| Formula | Space group | System | experiment | Theory | Remark | Result |
|---|---|---|---|---|---|---|
| Al1 Cu2 Fe1 S4 | I-4 | - | - | HSE06 | - | maximum site-projected spin moment 3.847 Bohr magnetons |
| Sn2 Ta1 | Fddd | (100) facet, 4.2 Å film | - | HSE06 | doubtful: it includes the strain energy of another functional's geometry | surface energy γ 1.49 J/m2 |
| Au1 Sn3 Sr2 Zn4 | P-4m2 | point defect V<sub>Sn</sub><sup>0</sup> (4-fold site), 30-atom cell | - | r²SCAN | - | near-Fermi-level density of states (DOS, window half-width ≈ 0.4 eV) 0.357 states/eV per atom |
| Ag1 Cu1 In4 | Cccm | point defect Li<sub>Cu</sub>, 1 in 6 | - | r²SCAN | - | near-Fermi-level density of states (DOS, window half-width ≈ 0.4 eV) 0.348 states/eV per atom |
| Mg2Ga | P63/mmc | (10-10) surface, 10.8 Å film | - | PBEsol+D3(BJ) | doubtful | near-Fermi-level density of states (DOS, window half-width ≈ 0.2 eV) 0.347 states/eV per atom |
| ordered GaTe<sub>0.5</sub>Se<sub>0.5</sub> | P6<sub>3</sub>mc | two-dimensional crystal, 3 layers | GaTe0.5Se0.5 (alloy, monoclinic, C2/m): band gap = 1.8 eV (nanostructure, photoluminescence) | GW (G0W0@r2SCAN) | - | theoretical band gap 1.84 eV |
| ordered Ga<sub>0.75</sub>Al<sub>0.25</sub>As | Fmm2 | - | - | r2SCAN+rVV10 | - | directional harmonic mean hole mass ⟨1/m<sub>h</sub>*⟩⁻¹ 0.164 m₀ |
| MgCd2S2Te | P3m1 | (11-20) surface, 8.5 Å film | - | HSE06 | - | theoretical band gap 2.40 eV |
| Ba3 Ga2 Pd2 | Immm | (100) facet, 8.7 Å film | - | PBEsol | - | surface energy γ 0.67 J/m2 |
| YPt3Ga3 | R-3 | Sr substituting for Y, 1 in 4 | - | r²SCAN | - | near-Fermi-level density of states (DOS, window half-width ≈ 0.4 eV) 0.232 states/eV per atom |
| Al5 Ni4 Ti1 | P4/mmm | - | - | PBEsol | - | near-Fermi-level density of states (DOS, window half-width ≈ 0.4 eV) 0.515 states/eV per atom |
| ordered Ta<sub>0.75</sub>Nb<sub>0.25</sub>Mo | P4/mmm | point defect Zr<sub>Ta</sub> (site 3 of 3), 1 in 12 | - | PET-MAD-S 1.6 (machine-learned potential) | - | energy of substitution 0.60 eV |
| P4 Sr1 | P-1 | point defect K<sub>Sr</sub>, 1 in 6 | - | r²SCAN | - | a 5.303 Å; unit-cell parameter b 6.165 Å; length of lattice vector c 7.913 Å; avg. dopant–NN distance (6 neighbors) 3.190 Å; relative change in volume per atom 0.586 % |
| Ag1 Pt2 Zn2 | P4/mbm | (100) facet, 7.3 Å film | - | HSE06 | - | near-Fermi-level density of states (DOS, window half-width ≈ 0.2 eV) 0.227 states/eV per atom |
| Pt1 S2 Sc6 | P-62m | - | - | PBEsol | - | elastic stiffness constant C<sub>33</sub> 128.7 GPa; elastic stiffness constant C<sub>44</sub> 64.44 GPa; Poisson's ratio from the Hill-averaged bulk and shear moduli 0.308; longitudinal wave velocity of the polycrystalline aggregate 5.249 km s⁻¹; v<sub>t</sub> (polycrystal) 2.765 km s⁻¹; Debye temperature Θ<sub>D</sub> from the average sound velocity 348.8 K |
| CaSiN<sub>2</sub> (calcium silicon nitride) | I-42d | (110) facet, 9.2 Å film | bulk CaSiN2 (orthorhombic, Pbca): optical gap = 4.16 eV (approximate value, diffuse reflection spectrum) | HSEsol | - | theoretical band gap 3.85 eV |